DFT results

FrYTe2 (P63/mmc) / mBEEF / cell volume per atom: 41.5 Å³/atom
rhombohedral YInSe2 (R-3m) / PET-OMat-S (machine-learned potential) / cell volume per atom: 28.9 Å³/atom
monoclinic BaIn2Te2Se2 (C2) / r2SCAN / cell volume per atom: 35.3 Å³/atom
gamma-tellurium(IV) oxide, -2.4% uniaxial strain along [100] / MS0 / cell volume per atom: 15.8 Å³/atom; vs experimental value: unstrained TeO2 (P212121): volume 15.23 Å³/atom (diffraction)
orthorhombic Ga2AlAs3 (Cmc21) / BEEF-vdW / cell volume per atom: 24.0 Å³/atom
orthorhombic CsPtH2 (Cmcm) / r2SCAN / cell volume per atom: 22.2 Å³/atom
monoclinic TiZnGa2 (C2/m) / SOGGA11 / cell volume per atom: 16.1 Å³/atom
tetragonal SnPb5SiC (I-4) / vdW-DF-cx / cell volume per atom: 31.8 Å³/atom
cubic ScTiFe4 (F-43m) / PBEsol (remark: doubtful) / cell volume per atom: 12.8 Å³/atom
orthorhombic CdZn3Se3Te (Pmm2) / HSE06 / cell volume per atom: 26.0 Å³/atom
SrMgSe2 (R-3m), +1% biaxial strain in the (0001) plane / PET-OMat-S (machine-learned potential) / cell volume per atom: 26.1 Å³/atom
VRu2Hg (Fm-3m), at 10 GPa / MS2 / cell volume per atom: 14.3 Å³/atom